DFT results

Q: What does SevenNet-0 (machine-learned potential) give for Co3 Cu2 (P3̄m1, #164)?
A: The wavenumber of the lowest-lying optical phonon at the Brillouin zone centre (negative if imaginary) is -67.37 cm⁻¹.

As measured, MoSe1.5Te0.5 (alloy, P63/mmc) has an optical gap of 1.42 eV (1 layer, photoluminescence peak).
Q: What does HSE06@PBE give for ordered MoSe₁.₅Te₀.₅ (P3m1, #156) (+1.5% uniaxial strain along [0001], other dimensions held)?
A: The theoretical lowest direct bandgap is 1.702 eV.

Q: What does LDA give for ordered Rb₀.₅Na₀.₅O₄Br (R3m, #160)?
A: The me* is 0.54 m0.

Q: What does PBE give for tetragonal lanthanum orthoniobate (+2% biaxial strain in the (001) plane, other dimensions held) (remark: doubtful)?
A: The me* is 3.76 m0.

Q: What does MACE-MPA-0 (machine-learned potential) give for La1 Na1 O6 Ru2 (Amm2, #38)?
A: The bulk elastic modulus is 137 GPa.

Task: estimate the r2SCAN+rVV10 result for HfSnS3Se (P3m1) (+2.4% uniaxial strain along [1-100], other dimensions held).
Answer: direction-averaged hole mass mh (harmonic mean) 0.348 m0

Task: estimate the PBEsol result for MgGeN₂ (magnesium germanium nitride) (R3̄m, #166) (+2% biaxial strain in the (0001) plane).
Answer: relative change in the (0001) interplanar spacing -0.496 %

Task: estimate the PET-MAD-S 1.6 (machine-learned potential) result for ordered Cs₀.₅Na₀.₅F (P4/mmm, #123).
Answer: bulk elastic modulus 32 GPa